DFT results

Crystal; Space group; Case; Theory; Result; expt.
NaCuV2O6; Immm, no. 71; -; r2SCAN; "ρ 4.94 g/cm3; E_hull (compound itself excluded from the hull) 72 meV atom⁻¹; cohesive energy 5.27 eV per atom; density of states at the Fermi level 0.16 per eV per atom"; -
MgV2O2(PO4)2; C2/m, no. 12; -; r2SCAN+U; mean atomic volume 11.7 Å3/atom; -
RhBO3; R-3c, no. 167; -; HSE06; theoretical direct band gap 3.23 eV; -
Cs3Sr2Cl7; I4/mmm, no. 139; -; HSE06; theoretical band-gap energy 6.23 eV; -
diiodine hexaoxide (IO3); P-1, no. 2; -; r2SCAN+rVV10; theoretical band-gap energy 2.50 eV; -
TlFe(SO4)2; P-3, no. 147; -; r2SCAN; "largest atomic magnetic moment 3.98 Bohr magnetons; net magnetization 0.00 T; energetic preference for ferromagnetism over the lowest-lying alternative ordering -8 meV per magnetic atom"; -
AgBiCr2O6; R3, no. 146; double counting: following, kelvin: 600; PBEsol+DMFT at 600 K; magnetic-ion character at the poorer band edge in DMFT, set to 0 if gapless or if a wide band determines the gap 0.0 %; -
Ca4Fe6O13; I-43m; -; r2SCAN+U; formation energy from the elements -2.20 eV per atom; -
CsYCdTe3; R3m, no. 160; compare: structure; LDA against the same structure; LDA energy relative to the lower-energy structure reported for its trial 43 meV atom⁻¹; -
Sc6CoSb2; P-62m, no. 189; -; PBE; mean atomic volume 21.9 Å3/atom; -
TlTaB2O6; Pna2_1, no. 33; -; r2SCAN; mean atomic volume 13.6 Å3/atom; -
Cr3GeC; Cmcm, no. 63; -; r2SCAN; incompressibility 139 GPa; -
NaCuSe; P4/nmm, no. 129; -; r2SCAN; "ρ 4.90 g/cm3; cohesive energy 3.22 eV per atom"; -
K2LaIO6; Fm-3m; -; PBE; net magnetic moment μ 0.00 μ_B/atom; -
La2CoRhO6; C2/m, no. 12; -; r2SCAN+U; formation energy from the elements -2.51 eV per atom; -
EuAuGe; Imm2, no. 44; -; r2SCAN; formation energy from the elements -0.81 eV per atom; -
CsIn2CrCl6; Cm, no. 8; -; r2SCAN+U; net magnetic moment μ 0.00 μ_B/atom; -
K3AgS2; Ibam, no. 72; -; HSE06; theoretical direct band gap 3.25 eV; -
KAlS2; C2/c, no. 15; -; PBE; net magnetic moment μ 0.00 μ_B/atom; -
Lu2Ni14As3; R-3m, no. 166; -; r2SCAN; formation energy from the elements -0.34 eV per atom; -
cesium tellurium iodide (Cs2TeI6); Fm-3m, no. 225; -; HSE06; theoretical band-gap energy 1.77 eV; optical gap 1.59 eV (approximate, UV-visible diffuse reflectance)
Cd2MnS3; Cm, no. 8; -; r2SCAN; mean atomic volume 24.1 Å3/atom; -
Cs2BeMn2S4; P42/nnm; -; r2SCAN+rVV10; "ρ 3.78 g/cm3; cohesive energy 4.05 eV per atom"; -
SrGe3Br5; P-3m1, no. 164; -; r2SCAN+rVV10; "ρ 4.03 g/cm3; E_hull (compound itself excluded from the hull) 64 meV atom⁻¹; cohesive energy 3.42 eV per atom"; -
KCrSe; P4/nmm, no. 129; -; r2SCAN; "ρ 3.80 g/cm3; E_hull (compound itself excluded from the hull) 182 meV atom⁻¹; cohesive energy 3.04 eV per atom; density of states at the Fermi level 0.04 per eV per atom"; -
scheelite-type calcium molybdate; I4_1/a, no. 88; -; DD-r2SCANH with spin-orbit coupling; theoretical band-gap energy 6.08 eV; band gap 3.79 eV (tetragonal scheelite, powder, UV-vis diffuse reflectance)
LuYO3; Cm; -; r2SCAN; formation energy from the elements -3.83 eV per atom; -
FeSnF8; C2/m, no. 12; -; r2SCAN+U; theoretical direct band gap 1.45 eV; -
Fe2NiGa; P4/nmm, no. 129; -; PBE; mean atomic volume 11.9 Å3/atom; Fe2NiGa (Fm-3m): volume 12.07 Å³/atom (diffraction)
RhVO4H; P2/m, no. 10; -; r2SCAN; "ρ 5.87 g/cm3; E_hull (compound itself excluded from the hull) 72 meV atom⁻¹; cohesive energy 5.04 eV per atom; density of states at the Fermi level 0.21 per eV per atom"; -
VOBrF; P4mm; -; r2SCAN+U; "ρ 3.57 g/cm3; E_hull (compound itself excluded from the hull) 29 meV atom⁻¹"; -
SrMn2Sb2; I4/mmm, no. 139; double counting: following, kelvin: 600; PBEsol+DMFT at 600 K; magnetic-ion character at the poorer band edge in DMFT, set to 0 if gapless or if a wide band determines the gap 16 %; -